First-principles data

Q: What does HSE06@PBE give for ZnI₂O₆ (P3, trigonal)?
A: The calculated energy band gap is 4.27 eV.
Measurements on ZnI2O6 (P21) find an optical gap of 3.9 eV (at room temperature, by optical absorption).

Task: estimate the DFT-PBEsol result for a neutral Si-on-Pt antisite in PtPdSi (I-4m2) (under +3% of biaxial strain in the (001) plane, 24-atom cell).
Answer: mean outward NN displacement Δr around the defect -0.001 Å and largest atomic shift in the host crystal 0.083 Å

Task: estimate the r2SCAN+D3(BJ) result for Ga₃PAs₂ (10-10) (P6₃mc, hexagonal) (10.2 Å thick) (remark: doubtful: it includes the strain energy of another functional's geometry).
Answer: γ_surf 0.81 J/m²

Q: What does DFT (LDA) give for the neutral Ag vacancy (next to 8 Ag, 2 Al and 2 Cu) in Ag₇Cu₆Al (Pm, monoclinic) (28-atom cell, chemical potentials of the pure elements) (remark: doubtful: it includes the strain energy of another functional's geometry)?
A: The defect formation enthalpy ΔHf is 0.96 eV.

Q: What does HSE06@PBE give for MgZnSSe (11-20) (R3m, rhombohedral) (8.1 Å thick)?
A: The calculated energy band gap is 3.53 eV.

Q: What does DFT-PBE give for the (100) surface of GaAl4Sb5 (Imm2) (8.7 Å film)?
A: The ionisation energy is 4.63 eV.

Task: estimate the MACE-MPA-0 (machine-learned potential) result for the (100) surface of SnGeO4 (Cmmm) (6.5 Å film).
Answer: γ_surf 0.81 J/m²

Q: What does vdW-DF-cx give for Pd3Ni (C2/c)?
A: The near-Fermi-level density of states (DOS, window half-width ≈ 0.2 eV) is 1.699 states/eV per atom, the spin polarization P close to the Fermi level is -56.37 % and the maximum local spin moment is 0.890 μ_B.

Task: estimate the DFT-r2SCAN result for neutral interstitial P in zincblende GaP (32-atom host supercell, Ga-rich regime).
Answer: defect formation enthalpy ΔHf 5.49 eV

Q: What does DFT (LDA) give for the (100) surface of HfGeO4 (Cmmm) (12.9 Å film)?
A: The γ_surf is 1.19 J/m².

Q: What does DFT-r2SCAN give for a (100)-oriented film of IrPtSi₂ (~7 Å thick, indexed on the ordered crystal's axes)?
A: The electron work function is 4.96 eV.

Q: What does revPBE give for ordered Si₀.₇₅Ge₀.₂₅ (010) (Cc, monoclinic) (slab thickness 10.0 Å, H-passivated)?
A: The calculated energy band gap is 0.23 eV.